With AM05, we obtain for orthorhombic intermetallic Mg2Pd2Al (Immm) (+1% uniaxial strain along [001]) a calculated band gap of 0.00 eV.
With DFT (PBEsol), we obtain for orthorhombic In3AlN3Sb (Pmm2) a density of states within about 0.2 eV of the Fermi level of 0.155 states/eV per atom, a shear modulus (Hill average) of 34.75 GPa, a Young's modulus (Hill average) of 93.46 GPa, a Poisson's ratio (Hill average) of 0.345, a longitudinal speed of sound in a polycrystal of 4.849 km/s and a transverse speed of sound in a polycrystal of 2.359 km/s.
Calculations on trigonal niobium vanadium indium carbide (NbVInC) (P-3m1) with PET-OMAD-S (machine-learned potential) yield a bulk modulus of 148 GPa.
Calculations on cubic BN (boron nitride) (F-43m) (+3.6% uniaxial strain along [001]) with non-SCC DFTB (tight binding) yield a calculated smallest direct gap of 8.418 eV. In the lab, BN (hexagonal (layered), P63/mmc) shows a smallest direct gap of 6.42 eV (film, 300 K, photocurrent excitation spectroscopy).
With MS0, we obtain for monoclinic cesium thorium lead sulfide (Cs2ThPbS4) (P2/m) (remark: doubtful) a hole mass (harmonic mean over directions) of 0.602 m_e.
With r2SCAN meta-GGA, we obtain for tetragonal Ti4Cr4C3N (I4mm) a lattice constant a of 4.273 Å, a lattice constant c of 14.04 Å, a density of 5.822 g/cm³ and a mean distance to the nearest neighbour of 1.979 Å.
With HSE06@PBE, we obtain for rock-salt cesium fluoride (Fm-3m) (+1.6% uniaxial strain along [001], other dimensions held) a calculated smallest direct gap of 7.715 eV.
Calculations on trigonal strontium magnesium phosphide (SrMg5P4) (P-3m1) with PET-OMAD-S (machine-learned potential) yield an elastic constant C44 of 36.41 GPa, a Poisson's ratio (Hill average) of 0.267, a longitudinal speed of sound in a polycrystal of 6.152 km/s, a transverse speed of sound in a polycrystal of 3.470 km/s and an elastic Debye temperature of 416.9 K.
With DFT (PBEsol), we obtain for Sc3Ni2Zn (P4/mmm) a formation energy of -0.46 eV/atom.
With Stillinger-Weber (force field), we obtain for rhombohedral Hg5Se2Te3 (R3m) (+0.75% uniaxial strain along [1-100]) (remark: without LO-TO splitting) a highest zone-center phonon of 205 cm-1.
With r2SCAN meta-GGA, we obtain for K2PtSe2 (Cmc21) (remark: doubtful) a hole mass (harmonic mean over directions) of 2.252 m_e.
Calculations on monoclinic Rb2TeSOF4 (Cm) with r2SCAN meta-GGA yield a lattice constant a of 11.38 Å, a lattice constant b of 6.203 Å, a lattice constant c of 5.152 Å, a density of 3.863 g/cm³, a mean distance to the nearest neighbour of 2.169 Å and a β of the conventional cell of 93.07 °.
With HSE06 hybrid DFT, we obtain for monoclinic K2N2F (C2/m) a calculated band gap of 0.00 eV.
With rVV10, we obtain for monoclinic WMo2STe2Se3 (Cm) a formation energy of -0.46 eV/atom.
With r2SCAN meta-GGA, we obtain for trigonal VTi2SiC4 (P3m1) (-1.5% uniaxial strain along [11-20], other dimensions held) (remark: without LO-TO splitting) a highest zone-center phonon of 802 cm-1.
Calculations on rhombohedral CaGeTe2 (R-3m) (at 4 GPa) with DFT (PBEsol) yield a volume of 26.7 Å³/atom.
Calculations on tetragonal intermetallic Rh5Zn (P4/mmm) (+2.4% biaxial strain in the (001) plane) with HSE06 hybrid DFT yield a density of states within about 0.2 eV of the Fermi level of 0.854 states/eV per atom, an energy relative to the unstrained cell of 15.22 meV/atom and a mean in-plane stress, positive in tension of 7.041 GPa.
Calculations on cubic intermetallic NdNi4In (F-43m) with DFT (PBEsol) yield a magnetic moment of 0.47 μB/atom.
With MACE-MPA-0 (machine-learned potential), we obtain for trigonal Be3Mg5S6Se2 (P3m1) (remark: without LO-TO splitting) a highest zone-center phonon of 596 cm-1.
Calculations on orthorhombic indium gallium aluminum arsenide (InGa2AlAs4) (Amm2) (-2% uniaxial strain along [100]) with HSE06 hybrid DFT yield a calculated band gap of 1.08 eV.
With WC, we obtain for tetragonal tin silicide (SnSi5) (I-4m2) (remark: doubtful: the gap is so narrow that the bands may be inverted) an electron effective mass of 0.28 m_e.
With DFT-LDA, we obtain for Y2Se3 (R-3c) a hole mass (harmonic mean over directions) of 0.434 m_e.
Calculations on ZnSi3 (P-6m2) with DFT (PBEsol) yield a volume of 14.3 Å³/atom.
With r2SCAN+rVV10, we obtain for tetragonal intermetallic CoNiZn2 (P4/mmm) a density of states within about 0.2 eV of the Fermi level of 0.567 states/eV per atom and a mean Fermi velocity of 3.218 10⁵ m/s.
Calculations on monoclinic intermetallic BaCaNi (P21/m) (+2% uniaxial strain along [100], other dimensions held) with DFT (PBEsol) yield a lowest optical phonon at the zone centre (negative if imaginary) of 49.64 cm⁻¹.
Calculations on Be3ZnSe4 (P-43m) with PET-OMAD-S (machine-learned potential) yield a mean lattice thermal conductivity at 300 K of 29.11 W/(m K) and a mean lattice thermal conductivity at 300 K with a single isotope of each element of 33.38 W/(m K).
With DFT (PBEsol), we obtain for hexagonal K4Na2PAs (P-6m2) (on the lattice of K4Na2PSb) a lowest optical phonon at the zone centre (negative if imaginary) of 59.08 cm⁻¹.
Calculations on hexagonal platinum indium antimonide (Pt3InSb) (P-6m2) with WC yield a volume of 19.0 Å³/atom.
Calculations on Ca2AuPd (Fm-3m) with HSE06 hybrid DFT (remark: doubtful) yield a mean Fermi velocity of 8.578 10⁵ m/s.
With SevenNet-l3i5 (machine-learned potential), we obtain for LuAlNb2O8 (Cm) a bulk modulus of 150 GPa.
Calculations on Ag2AlBSe4 (I-4) with DD-r2SCANH yield a calculated band gap of 2.53 eV.
With HSE06 hybrid DFT, we obtain for rhombohedral Al7As2Sb5 (R3m) a calculated smallest direct gap of 1.121 eV.